First-principles data

DD-PBE0 gives monoclinic CsH2N [#8] (-1% isotropic strain within the (100) plane) a computed bandgap energy of 4.90 eV.
GGA-PBEsol predicts that Ga2Al4P3As3 [P-4m2] has a computed bandgap energy of 1.07 eV.
PBEsol+D3(BJ) predicts that monoclinic potassium magnesium copper sulfide KMgCuS2 [#13] has a computed bandgap energy of 2.42 eV.
HSE gives ScPtNiGa [P-6m2] a computed bandgap energy of 0.00 eV.
HSE12 predicts that monoclinic strontium chromium niobium oxide Sr2CrNbO6 [#12] (remark: not the ground state) has a computed bandgap energy of 4.02 eV. When Sr2CrNbO6 (Fm-3m) is measured, the band gap is 2.36 eV (diffuse reflectance).
HISS predicts that NbRu3 [Pmm2] has a computed bandgap energy of 0.00 eV. Experiment gives NbRu3 (phase not stated) a band gap of 0 eV (a metal, no gap).
r²SCAN predicts that orthorhombic Ca2Co2BSi [#71] (-3% equibiaxial strain in (100), other strain components zero) has a computed bandgap energy of 0.00 eV.
PBEsol+D3 predicts that orthorhombic Al6PAs5 [#21] (+1.5% equibiaxial strain in (001), other strain components zero) has a computed bandgap energy of 1.29 eV.
SCAN0 predicts that 3R-LaCuO2 (uniaxial [11-20] strain of +3%) has a computed bandgap energy of 4.67 eV.
HSE gives cubic Ba2ZnSeO6 [#225] (+1.2% isotropic strain within the (001) plane) a computed bandgap energy of 1.39 eV.
HSE predicts that rhombohedral Li-Ba-Bi compound Li4BaBi2 [#166] has a computed bandgap energy of 0.86 eV.
WC gives Mg2LaCu [F-43m] a computed bandgap energy of 0.00 eV.